DFT results

Task: estimate the PBE+D3(BJ) result for Nb substituting for W in 2H-WSSe (P63mc) (1 in 8).
Answer: unit-cell parameter a 3.241 angstrom, unit-cell edge length c 12.30 angstrom, average distance from the impurity site to the 6 nearest atoms 2.499 angstrom and relative variation of the volume per atom 0.469 %

Task: estimate the DFT-PBEsol result for ordered Ge$_{0.125}$Si$_{0.875}$ (P$\bar{4}$3m).
Answer: unit-cell parameter a 5.468 angstrom

Task: estimate the DFT-PBEsol result for Li substituting for Ni (next to 4 Mn and 8 Ni) in MnFeNi6 (P4/mmm) (under -2% of biaxial strain in the (001) plane, 8.33% Li).
Answer: unit-cell parameter a 3.429 angstrom, unit-cell edge length c 7.166 angstrom, average distance from the impurity site to the 12 nearest atoms 2.482 angstrom and relative variation of the volume per atom 0.099 %

Q: What does DFT-PBE give for PtPdSi$_{2}$ (P4mm)?
A: The unit-cell parameter a is 3.424 angstrom and the unit-cell edge length c is 4.995 angstrom.

Q: What does DFT-PBE give for LiCuIn$_{4}$ (I422)?
A: The unit-cell parameter a is 6.721 angstrom, the unit-cell edge length c is 5.609 angstrom, the mass density is 6.944 g/cm^3, the nearest-neighbor distance averaged over all atoms is 2.850 angstrom and the shortest interatomic contact is 2.804 angstrom.

Task: estimate the DFT-PBEsol result for TiSn$_{3}$S$_{6}$Se$_{2}$ (Cm).
Answer: unit-cell parameter a 12.35 angstrom, lattice parameter b 7.515 angstrom and unit-cell edge length c 7.178 angstrom

Task: estimate the DFT-PBEsol result for CoPtPdNi (P4mm).
Answer: unit-cell parameter a 2.659 angstrom, unit-cell edge length c 7.218 angstrom, mass density 13.64 g/cm^3, nearest-neighbor distance averaged over all atoms 2.602 angstrom and shortest interatomic contact 2.597 angstrom

Q: What does DFT-PBEsol give for the point defect Zn$_{Al}$ (next to 8 Al, 1 Nb and 3 Ti) in TiNbAl$_{6}$ (C2/m) (x_Zn = 8.33%)?
A: The unit-cell parameter a is 9.406 angstrom, the lattice parameter b is 3.797 angstrom, the unit-cell edge length c is 7.610 angstrom, the average distance from the impurity site to the 12 nearest atoms is 2.792 angstrom and the relative variation of the volume per atom is -0.512 %.

Task: estimate the DFT-PBE result for Fe$_{2}$CoPd (P4/mmm).
Answer: unit-cell parameter a 2.742 angstrom, unit-cell edge length c 6.750 angstrom, mass density 9.062 g/cm^3, nearest-neighbor distance averaged over all atoms 2.516 angstrom and shortest interatomic contact 2.457 angstrom

Task: estimate the DFT-PBE result for cubic titanium dihydride.
Answer: unit-cell parameter a 4.422 angstrom, mass density 3.831 g/cm^3, nearest-neighbor distance averaged over all atoms 1.915 angstrom and shortest interatomic contact 1.915 angstrom
In the lab, it shows a = 4.454 Å (CaF2 type) and a density of 3.752 g/cm³ (fcc).

Q: What does DFT-r2SCAN give for Sr2GaSbO6 (I4/m)?
A: The unit-cell parameter a is 5.535 angstrom and the unit-cell edge length c is 7.961 angstrom.
As measured, it has a = 5.54, c = 7.9 Å (B-site ordered tetragonal double perovskite, 300 K, laboratory powder XRD).

Q: What does DFT-r2SCAN give for C15 NaPt2 (Fd-3m)?
A: The unit-cell parameter a is 7.509 angstrom.
When it is measured, a = 7.48 Å (C15 Cu2Mg type).

Task: estimate the DFT-r2SCAN result for the point defect Fe$_{V}$ in cubic trivanadium silicide (substituted fraction x = 1/24).
Answer: unit-cell parameter a 4.660 angstrom, average distance from the impurity site to the 14 nearest atoms 2.695 angstrom and relative variation of the volume per atom -1.160 %

Task: estimate the DFT-r2SCAN result for the point defect Sb$_{Ti}$ in HfZr$_{2}$TiO$_{8}$ (I$\bar{4}$) (substituted fraction x = 1/4).
Answer: unit-cell parameter a 5.050 angstrom, unit-cell edge length c 10.46 angstrom, average distance from the impurity site to the 4 nearest atoms 2.015 angstrom and relative variation of the volume per atom 1.126 %

Task: estimate the DFT-PBE result for the point defect Bi$_{Si}$ in sinoite (disilicon dinitride oxide) (substituted fraction x = 1/12).
Answer: unit-cell parameter a 9.183 angstrom, lattice parameter b 5.595 angstrom, unit-cell edge length c 4.959 angstrom, average distance from the impurity site to the 4 nearest atoms 2.168 angstrom and relative variation of the volume per atom 4.595 %

Task: estimate the DFT-PBEsol result for In2AlP3 (P-3m1).
Answer: unit-cell parameter a 3.765 angstrom, unit-cell edge length c 9.219 angstrom, mass density 5.129 g/cm^3, nearest-neighbor distance averaged over all atoms 2.627 angstrom and shortest interatomic contact 2.550 angstrom

Q: What does DFT-PBEsol give for the point defect Ge$_{N}$ (site 3 of 3) in SrSi$_{6}$N$_{8}$ (Imm2) (substituted fraction x = 1/16)?
A: The unit-cell parameter a is 8.106 angstrom, the lattice parameter b is 9.349 angstrom, the unit-cell edge length c is 4.941 angstrom, the average distance from the impurity site to the 3 nearest atoms is 2.303 angstrom and the relative variation of the volume per atom is 6.044 %.

Q: What does DFT-PBE give for Mg (R-3m)?
A: The unit-cell parameter a is 3.184 angstrom, the unit-cell edge length c is 23.50 angstrom, the mass density is 1.761 g/cm^3, the nearest-neighbor distance averaged over all atoms is 3.184 angstrom and the shortest interatomic contact is 3.184 angstrom.
When Mg (hcp, P63/mmc) is measured, the density is 1741 kg/m³.

Q: What does DFT-r2SCAN give for ordered Mg$_{0.5}$Zn$_{0.5}$O (P3m1)?
A: The unit-cell parameter a is 3.260 angstrom and the unit-cell edge length c is 20.53 angstrom.

Task: estimate the DFT-PBEsol result for Ge substituting for Ga in Zr3Ga2 (P4/mbm) (1 in 12).
Answer: unit-cell parameter a 7.269 angstrom, unit-cell edge length c 3.657 angstrom, average distance from the impurity site to the 9 nearest atoms 2.796 angstrom and relative variation of the volume per atom -0.263 %

Task: estimate the DFT-PBEsol result for Nb2TiVSe8 (C2/m).
Answer: unit-cell parameter a 11.20 angstrom, lattice parameter b 6.820 angstrom, unit-cell edge length c 6.402 angstrom, mass density 6.224 g/cm^3, nearest-neighbor distance averaged over all atoms 2.503 angstrom and lattice parameter β (conventional cell) 90.62 deg

Task: estimate the PBE+D3(BJ) result for MnBi$_{2}$Te$_{4}$ (R$\bar{3}$m).
Answer: unit-cell parameter a 4.280 angstrom and unit-cell edge length c 40.39 angstrom
In experiments on it, a = 4.334, c = 40.91 Å (diffraction).

Q: What does DFT-r2SCAN give for Ti substituting for W (site 1 of 3) in TaW3GeSi7 (Cm) (11.1% Ti)?
A: The unit-cell parameter a is 8.584 angstrom, the lattice parameter b is 3.241 angstrom, the unit-cell edge length c is 12.56 angstrom, the average distance from the impurity site to the 10 nearest atoms is 2.627 angstrom and the relative variation of the volume per atom is 0.327 %.

Q: What does DFT-PBEsol give for BAlAsBi (R3m)?
A: The unit-cell parameter a is 3.925 angstrom, the unit-cell edge length c is 19.60 angstrom, the mass density is 6.128 g/cm^3, the nearest-neighbor distance averaged over all atoms is 2.249 angstrom and the shortest interatomic contact is 2.077 angstrom.